Calculated properties

Experiment gives BeAlSiO4(OH) (P21/c) a static permittivity of 6.64 (a mean over directions, by parallel-plate capacitance, on a single crystal). We ran RPBE on BeAlSiO4(OH) (P21/c) and found that its ε(0) is 7.1.

We ran revPBE+D3 on CdI2-type CoBr2 (remark: D3 may have made this false) and found that its ε(0) is 10.1.

Experiment gives GaAgS2 (I-42d) a static permittivity of 8.41 (average over crystal directions). We ran revPBE+D3 on chalcopyrite GaAgS2 and found that its ε(0) is 9.6.

Measurements on NbSmO4 (C2/c) find a static permittivity of 18.8 (ceramic, microwave frequency (GHz)). We ran DFT (LDA) on NbSmO4 (C2/c, #15) and found that its ε(0) is 19.5.

As measured, Zn2Te3O8 (C2/c) has a static permittivity of 16.2 (ceramic, at 4.9 GHz). When zincospiroffite (Zn2Te3O8) is calculated with r2SCAN+rVV10, the ε(0) is 17.0.

When Ta2MgO6 (P42/mnm) is measured, the static permittivity is 28 (powder, microwave dielectric measurement). We ran PBE0 on Ta2MgO6 (P42/mnm, #136) and found that its ε(0) is 30.6.

Measurements on CaCO3 (Pnma) find a static permittivity of 8.67 (aragonite, at 1 MHz). We ran DFT-r2SCAN on aragonite CaCO3 (Pnma) and found that its ε(0) is 9.2.

Experimentally, MgF2 (P42/mnm) has a static permittivity of 5.289 (powder, 300 K, capacitance at 1 kHz). When rutile MgF2 (P42/mnm, #136) is calculated with r2SCAN+D3, the ε(0) is 5.1.

In the lab, CsCl (Pm-3m) shows a static permittivity of 7.2. We ran DFT-r2SCAN on alpha-CsCl and found that its ε(0) is 7.4.

Measurements on BiSbO4 (C2/c) find a static permittivity of 20.1 (powder, dielectric measurement at 1 MHz). When kyawthuite (BiSbO4) is calculated with r2SCAN0, the ε(0) is 18.2.

Experiment gives KBr (Fm-3m) a static permittivity of 4.9 (B1, at 100 Hz to 10 GHz). When B1 KBr is calculated with PBE0, the ε(0) is 5.3.

Experimentally, NiTa2O6 (P42/mnm) has a static permittivity of 25 (ceramic, at microwave frequencies). We ran PBE+U on NiTa2O6 (P42/mnm) and found that its ε(0) is 33.8.